Simulation summary

At the r2SCAN level, Hg2OS (I-42d) shows a mean atomic volume of 21 Å3/atom.
According to a hybrid's calculation of manganese's light (HSE06 ΔSCF on r²SCAN+U's structure, scaled to measurement), MgSeO3 (Pnma) has a photon energy of Mn(II) emission of 1.805 eV.
At the HSE06 level, ZnWN2 (P63/mmc) shows a calculated direct band gap of 2.39 eV and a calculated E_gap with SO coupling of 0.95 eV.
According to r²SCAN+rVV10, a (10-2) slab of monoclinic K2SnBr6 has a CO adsorption energy E_ads from the exchange-correlation functional used in this trial of -0.25 eV and a CO bond distance in the adsorbed state of 1.124 Å.
At the r2SCAN level, a (110) slab of alpha-ThSi2-type LaGe2 shows a WF of 3.5 eV.
At the r²SCAN+D4 level, Th2PI2 (P-3m1) shows a mean atomic volume of 33 Å3/atom.
As measured, LaSbOSe2 (P4/nmm) has a band gap of 1.0 eV (powder, diffuse reflectance). At the optB86b-vdW level, LaSbOSe2 (P4/nmm) shows a calculated E_gap of 0.0 eV.
At the r²SCANh level, Sr8Ta15NbO48 (P1) shows a calculated E_gap with SO coupling of 4.59 eV, a mass per unit volume of 7.53 g/cc and a formation energy ΔE_cp relative to the most competing phases of 0 meV/atom.
At the PBEsol level, YB2C2 (P4/mbm) shows a mass per unit volume of 4.49 g/cc, a formation energy ΔE_cp relative to the most competing phases of -23 meV/atom and a total DOS at the Fermi energy of 0.18 per eV per atom.
According to HSE06, Ge3SiTe4 (R3m) has a calculated direct band gap of 0.43 eV and a calculated E_gap with SO coupling of 0.38 eV.
According to r2SCAN, CeRuB2 (Pnma) has a calculated E_gap of 0.0 eV.
According to r2SCAN, Ca7Pt24GeO48 (Cmm2) (spin-restricted) has a calculated E_gap of 0.1 eV.